Q: What does rVV10 give for NiGd (Cmcm)?
A: The length of lattice vector a is 3.778 Å, the length of lattice vector b is 10.364 Å and the lattice parameter c is 4.245 Å.
Measurements on it find a = 3.778, b = 10.365, c = 4.221 Å (diffraction, on the paper's own axes).

Task: estimate the r2SCANh result for In3Pd2 (P-3m1).
Answer: length of lattice vector a 4.554 Å and lattice parameter c 5.527 Å
Measurements on In3Pd2 (P-3m1) find a = 4.52, c = 5.49 Å (D5_13).

Task: estimate the vdW-DF2 result for Co2FeSi (Fm-3m).
Answer: length of lattice vector a 5.742 Å
In the lab, Co2FeSi (Fm-3m) shows a = 5.64 Å (Heusler).

Q: What does DFT-PBE give for YInO3 (P63cm)?
A: The length of lattice vector a is 6.345 Å and the lattice parameter c is 12.361 Å.
When it is measured, a = 6.26, c = 12.249 Å (diffraction).

Task: estimate the BLYP result for spinel zinc cobaltite.
Answer: length of lattice vector a 8.247 Å
In experiments on it, a = 8.11 Å (spinel structure).

Task: estimate the DFT-PBEsol result for aluminum antimonide (F-43m).
Answer: length of lattice vector a 6.158 Å
As measured, it has a = 6.13 Å (single crystal, 300 K).

Task: estimate the PBE+U result for alpha-MoO3 (Pnma) (remark: it relaxed far from the starting structure).
Answer: length of lattice vector a 16.737 Å, length of lattice vector b 3.692 Å and lattice parameter c 3.928 Å
In the lab, it shows a = 13.856, b = 3.698, c = 3.962 Å (diffraction, on the paper's own axes).

Task: estimate the B3LYP result for tetragonal titanium beryllide.
Answer: length of lattice vector a 7.313 Å and lattice parameter c 4.125 Å
As measured, TiBe12 (I4/mmm) has a = 7.36, c = 4.195 Å (ThMn12 type).